Calculated properties

r2SCAN predicts that DyNiZn in P-62m, no. 189 has a heat of formation of -0.5 eV atom⁻¹.

PET-MAD, on a structure that it relaxed and DFT didn't predicts that AcCoSb₂(001) surface in P4/nmm, no. 129 has a MLIP adsorption energy E_ads of H at the MLIP-relaxed geometry of -0.16 eV, a ΔE_ads of CO (ML potential for both geometry optimisation and energy) of -0.84 eV and a difference in adsorption energies (H minus CO) from geometry optimisation with a machine-learned force field of 0.68 eV.

HSE06+D3 predicts that MgIn2Se4 in Imma has a computed band gap of 1.1 eV.

HSE06 gives LiAl(CO₃)₂ in R-3, no. 148 a volume of 9 Å^3/atom.

r2SCAN predicts that Cu₂MgTe₂ in P-3m1, no. 164 has a magnetic moment of 0.0 μB/atom.

HSE06 predicts that K₂SiTeO₆ in R3, no. 146 has a computed band gap of 5.1 eV.

BEEF-vdW, with faces that a learned potential relaxed and DFT didn't predicts that Re2Pd2Ag in P-3m1 (face: (0 0 1)) has a formation energy of a 5 nm nanoparticle from MLIP-relaxed slabs (no DFT relaxation) of 0.283 eV atom⁻¹.

r²SCAN+rVV10 gives Ti₃Al₂N₂(10-17) surface in R-3m, no. 166 a workfunction of 3.6 eV.

the learned potential PET-MAD (on structures that it relaxed and DFT didn't) predicts that CaB₄O₇ in Pmn2₁, no. 31 (ion: Cu, by: interstitial) has a MLIP-predicted E_m(Cu_i) of 1.31 eV.

r2SCAN gives RbBi₂F₇ in P-42₁m, no. 113 (no spin) a heat of formation of -2.7 eV atom⁻¹.

HSE06 gives Li₂PbZnO₄ in I-4m2, no. 119 a computed band gap of 2.1 eV.

PBEsol predicts that MoS2: monolayer MoS2 with 2 O and 1 H added, and 1 Mo removed, structure 4b441d has an energy relative to the starting structure of 0.17 eV.

r2SCAN predicts that Ta3N5 in C2/m has a heat of formation of -1.2 eV atom⁻¹. As measured, Ta3N5 (Cmcm) has a formation enthalpy of -849.8 kJ/mol (powder, high-temperature oxide melt drop solution calorimetry).

HSE06 defect energies with mass action gives WS₂ containing 10^20.35 Ta atoms/cm³, grown at 700 °C and anion richness 0.6 (0 = anion-poor, 1 = anion-rich) a log10 of the free hole concentration p in cm⁻³ of 19.57 and a supersaturation Δμ of -0.193 eV.

PBE predicts that YAuGe(10-12) surface in P6₃mc, no. 186 has a surface energy σ of 1.0 J/m².

r²SCAN+rVV10 gives rhombohedral BiI₃ in R-3, no. 148 a volume of 43 Å^3/atom. When it is measured, the volume is 42.23 Å³/atom (diffraction).